First-principles data

Calculations on CaMg<sub>8</sub>Pd<sub>4</sub> (C2/m) with DFT (PBEsol) yield a density of states within about 0.4 eV of the Fermi level of 0.432 states/eV per atom.

Calculations on LaAuInGa<sub>2</sub>(100) surface (Imm2) (4.3 Å thick film) with DFT (r2SCAN) yield a calculated band gap of 0.00 eV.

With DFT (PBEsol), we obtain for NbRuAu (Cmcm) a bulk modulus of 219 GPa.

With r2SCAN+D3(BJ), we obtain for AlInGa2O6 (P31) (remark: doubtful: it includes the strain energy of another functional's geometry) a formation energy of -2.13 eV/atom.

With DFT (LDA), we obtain for a hydrogen atom occupying an oxygen lattice site (4-fold site) in alpha-Zn<sub>3</sub>V<sub>2</sub>O<sub>8</sub> (sublattice concentration 1/16) a net spin moment of the cell of 1 μB and a largest spin moment on one atom of 0.579 μB.

With DFT (PBEsol), we obtain for Rh substituting for Ni in MoNiAl10 (R-3) (1 in 4) a substitution energy of -1.43 eV.

With DFT (LDA), we obtain for LiMn<sub>3</sub>Pt<sub>4</sub>Sn<sub>4</sub> (P-43m) (remark: doubtful: it includes the strain energy of another functional's geometry) an energy of mixing from LiPtSn and MnPtSn in the F-43m structure of 5.135 meV/atom.

Calculations on Ti<sub>2</sub>VSi<sub>3</sub>(010) surface (Amm2) (3.7 Å thick film) with DFT (PBEsol) yield a mean distance to the nearest neighbour of 2.543 Å, a distance between the film's outermost nuclei of 2.137 Å and a shortest distance between two atoms of 2.524 Å.

Calculations on YSb<sub>7</sub> (Cm) (middle pair) with vdW-DF3-opt1 (remark: doubtful: it includes the strain energy of another functional's geometry) yield an interaction energy of the pair (negative for attraction) of -0.361 eV.

Calculations on Cu<sub>2</sub>GaBSe<sub>3</sub>S (Pm) with DFT (PBEsol) yield a formation energy of -0.30 eV/atom.

With rVV10, we obtain for a sheet of CrMn3Te8 (R-3m) (2 layers) a cleavage energy of 0.48 J/m2.

Calculations on AuAl<sub>8</sub>(001) surface (I4/mmm) (6.0 Å thick film) with DFT (PBEsol) (remark: doubtful) yield a density of states within about 0.2 eV of the Fermi level of 0.385 states/eV per atom.

With hybrid DFT (HSE06), we obtain for a neutral rhodium vacancy (4-fold site) in AgRh<sub>5</sub>Se<sub>8</sub> (I-4m2) (28-atom supercell, referenced to the pure elements) (remark: doubtful: it includes the strain energy of another functional's geometry) a formation energy of 0.76 eV.

With rev-vdW-DF2, we obtain for Mg<sub>2</sub>VBr<sub>6</sub> (C2/m) (remark: doubtful: differences from other cells or methods may come from unequal k-meshes, smearings or other settings) a hole mass (harmonic mean over directions) of 3.462 m_e.

With TM, we obtain for ScIrAl<sub>2</sub>(001) surface (Cmcm) (7.0 Å thick film) a work function of 3.99 eV.

Calculations on neutral antisite titanium on the tungsten sublattice in TiW<sub>2</sub>NbSe<sub>8</sub> (P-6m2) (36-atom supercell, referenced to the pure elements) with MS-B86bl (remark: doubtful: it includes the strain energy of another functional's geometry) yield a formation energy of -1.02 eV.

With DFT (LDA), we obtain for an antimony atom occupying a sulfur lattice site in GaSF (Pnnm) (sublattice concentration 1/8) (remark: doubtful) a calculated widest gap near the Fermi level of 1.139 eV.

Calculations on a two-dimensional crystal of HfZr<sub>2</sub>TiS<sub>8</sub> (Pm) (2-layer) with MGGAC yield a calculated band gap of 1.23 eV.

With PBEsol+DMFT, we obtain for double perovskite CrMn<sub>2</sub>SbO<sub>6</sub> (remark: not the ground state) a largest lasting moment of a d shell in the paramagnet of 4.858 μB and a largest instantaneous moment of a d shell of 4.872 μB.

With hybrid DFT (HSE06), we obtain for a gallium atom occupying a germanium lattice site in Sc<sub>4</sub>Rh<sub>7</sub>Ge<sub>6</sub> (Im-3m) (sublattice concentration 1/12) a substitution energy of 0.36 eV.

Calculations on HfNb<sub>11</sub>(010) surface (Cmmm) (13.9 Å thick film) with r2SCAN+SOC yield a work function of 4.58 eV.

Calculations on the (010) surface of La2C2O (C2/c) (8.6 Å film) with DFT (PBEsol) yield a work function of 2.30 eV.

Calculations on YPd<sub>2</sub>Sn(10-10) surface (P6<sub>3</sub>/mmc) (11.8 Å thick film) with hybrid DFT (HSE06) yield a calculated band gap of 0.00 eV. As measured, bulk YPd2Sn (Fm-3m) has a band gap of 0 eV (a metal, no gap).

With DFT (PBEsol), we obtain for CaY<sub>5</sub>Ru<sub>4</sub>(101) surface (P4/mmm) (10.0 Å thick film) a surface energy of 1.70 J/m2.